Simulation summary

Ti5Sb (Cmmm)
functional: r2SCAN meta-GGA
shear modulus G: 51 GPa
Young's modulus: 132 GPa

rutile SnO2 (P42/mnm)
functional: HSE06 hybrid DFT
theoretical smallest direct gap: 2.82 eV
theoretical SOC-corrected band gap: 2.83 eV
experimental value: band gap 3.54 eV (rutile, 298 K, direct), band gap 3.8 eV (rutile, powder, UV-vis-NIR diffuse reflectance)

RbBaMnO4 (Pnma, no. 62)
functional: r²SCAN+U
D_calc: 4.74 g/cc
energy relative to competing phases: -29 meV/atom

Cu2VO5 (P2_1/c, no. 14)
functional: r²SCAN+U
volume: 13.1 Å³/atom

NaCuSe2 (Cccm, no. 66), (2 0 1) surface plane
functional: r2SCAN meta-GGA
remark: perhaps lowered by a distortion
surface energy σ: 0.27 J/m^2

YAu3Ga2 (C2/m, no. 12), (0 1 0) surface plane
functional: r2SCAN meta-GGA
WF: 4.33 eV

Zr3S (P4_2/n, no. 86), (1 0 1) surface plane
functional: r2SCAN meta-GGA
WF: 3.32 eV

HfSe5 (Cmcm)
functional: vdW-DF3-opt2
net magnetic moment μ: 0.00 μB/atom

La2CuAu2 (C2/m)
functional: r2SCAN meta-GGA
D_calc: 9.90 g/cc
energy relative to competing phases: 28 meV/atom
cohesive energy per atom: 4.40 eV/atom
DOS at EF: 0.76 per eV per atom

TeSe (P1, no. 1)
functional: r²SCAN+rVV10
net magnetic moment μ: 0.00 μB/atom

Ca3Mn3N5 (P-1, no. 2)
functional: r2SCAN meta-GGA
maximum atomic magnetic moment μ_max: 3.27 μ_B
volume magnetization μ0M: 0.00 T

LiAl2Te3I (Cm, no. 8)
functional: DD-r²SCANH with spin-orbit coupling
bandgap difference (lowest direct − fundamental, DD-r2SCANH): 0.07 eV

Fe3Pt2 (I4/mmm), (103) surface
functional: r2SCAN meta-GGA
WF: 4.56 eV

Ge5Te6 (R-3m, no. 166)
functional: r²SCAN+rVV10
volume: 27.0 Å³/atom

Hg2GeSe4 (I-4, no. 82)
functional: HSE06 hybrid DFT
theoretical bandgap: 1.24 eV
experimental value: band gap 1.17 eV (low-temperature tetragonal)

VO2(B) (C2/m)
functional: r²SCAN+U
shear modulus G: 63 GPa
Young's modulus: 169 GPa

LiBC4N4 (P-43m), (111) surface
functional: r2SCAN meta-GGA
remark: may be polar
surface energy σ: 0.39 J/m^2

MgFeIr (Imma, no. 74)
functional: the RPA on formation and cohesion (on r²SCAN's orbitals)
RPA atomization energy per atom: 4.46 eV/atom
formation energy E_f at the RPA level: -0.187 eV/atom

Tl4SI2 (Pbam, no. 55), (1 2 1) surface plane
functional: r²SCAN+rVV10
remark: perhaps lowered by a distortion
surface energy σ: 0.24 J/m^2

GaOF (Pnma, no. 62)
functional: HSE06 hybrid DFT
theoretical bandgap: 4.72 eV

Fe4Ti2O9 (Cc, no. 9)
functional: r²SCAN+U
heat of formation: -2.27 eV/atom

CsCa(NO2)3 (R3)
functional: diffusion Monte Carlo on cohesion (with LDA's fixed nodes)
DMC cohesive energy: 4.03 eV/atom

rhombohedral Sb2Te3 (R-3m)
functional: r²SCAN+rVV10
bulk modulus B: 31 GPa
experimental value: bulk modulus 36.1 GPa (alpha, rhombohedral, powder, equation of state from earlier experiments)

Ni3Rh4 (I4/mmm, no. 139)
functional: r2SCAN meta-GGA
volume: 12.6 Å³/atom